Computed values

foordite SnNb2O6
functional: DFT-r2SCAN
calculated band gap: 1.95 eV
measured: optical gap = 2.33 eV (roughly, with about 2.45 eV in most powders from a flux, at an unstated temperature, by diffuse reflectance)

WMo2O6 (space group P21/c)
functional: r2SCANh
calculated band gap: 0.00 eV